Formula, Space group, System, Theory, Result, expt.
cubic W, "Im-3m, no. 229", uniaxial [111] strain of -0.5%, DFT (PBEsol), "near-Fermi-level density of states (DOS, window half-width ≈ 0.2 eV) 0.461 states/eV per atom; mean Fermi velocity ⟨vF⟩ 8.221 10⁵ m/s; ħω_p (directional average) 7.842 eV; Drude ħω_p (ab-plane component) 7.829 eV; free-carrier plasma energy in the c direction 7.869 eV; orientation-averaged ρλ product 7.845 10⁻¹⁶ Ω m²", "W (Im-3m): product of resistivity and mean free path 10.1 10⁻¹⁶ Ω m² (film, by Fuchs' model, Fuchs-Sondheimer fit of resistivity against thickness); unstrained W (Im-3m): plasma energy 6.41 eV (Drude fit by eye to infrared optical constants), plasma energy 6.4 eV"
tetragonal Zn4CoMn, "P4/mmm, no. 123", -, HSE06 hybrid DFT, "near-Fermi-level density of states (DOS, window half-width ≈ 0.2 eV) 0.213 states/eV per atom; electron spin polarization in an energy window around EF -6.61 %; maximum local spin moment 4.253 μ_B", -
Hf3MoIr2, Cmmm, -, MS2, "near-Fermi-level density of states (DOS, window half-width ≈ 0.2 eV) 0.422 states/eV per atom", -
orthorhombic Zn5Zr, "Cmmm, no. 65", -, LDA+SOC, "near-Fermi-level density of states (DOS, window half-width ≈ 0.2 eV) 0.372 states/eV per atom", -